| Formula | Space group | System | measured | Method | Remark | Result |
|---|---|---|---|---|---|---|
| In$_2$Al$_2$PSb$_3$ | #115 | - | - | TPSS | - | directionally averaged hole effective mass (harmonic mean) 0.129 m₀ |
| HfTi$_2$PdNi$_3$P$_4$ | #6 | -1% biaxial strain in the (001) plane | - | GGA-PBEsol | - | DOS near E$_F$ (about ±0.4 eV) 0.369 states/eV per atom; strain-induced change in total energy 2.682 meV atom⁻¹; average in-plane stress (σ$_{xx}$ + σ$_{yy}$)/2 (tensile > 0) -3.177 GPa |
| CdGa$_4$P$_4$Se | #8 | - | - | SevenNet-0 (machine-learned potential) | - | mean atomic volume 22 Å³/atom |
| ZrCrGe | #139 | on the lattice of ZrVGe | - | r²SCAN | doubtful | net spin moment 0.6 Bohr magnetons per atom |
| C$_8$H$_8$N$_{18}$O$_8$ | #2 | +1% biaxial strain in the (001) plane | unstrained C8H8N18O8 (P-1): volume 10.31 Å³/atom (85 K, diffraction) | r²SCAN+D4 | - | mean atomic volume 10 Å³/atom |
| InGa3P2Sb2 | Cmm2 | Cmm2 order | - | PET-OMat-S (machine-learned potential) | - | mean atomic volume 27 Å³/atom |
| ZrCo5 | F-43m | - | - | HSE | - | net spin moment 1.3 Bohr magnetons per atom |
| SrRhO$_6$Cl | #149 | - | - | HSE | doubtful: two programs disagree under PBEsol | computed band gap 3.4 eV |
| mercury selenide (HgSe) | #154 | +2.4% uniaxial strain along [1-100], other dimensions held | unstrained HgSe (F-43m): band gap 0.0 eV (zero-gap material) | DD-r²SCANH | - | computed band gap 2.3 eV |
| ordered GaP$_{0.5}$Sb$_{0.5}$ | #26 | - | - | CAM-B3LYP | - | computed lowest direct band-gap energy E$_{dir}$ 3.333 eV |
| Hg2SSe | I41/amd | - | - | LDA | - | DOS near E$_F$ (about ±0.2 eV) 0.517 states/eV per atom |
| CaTl$_2$Bi$_2$ | #194 | - | - | HSE | - | formation energy from the elements -0.2 eV per atom |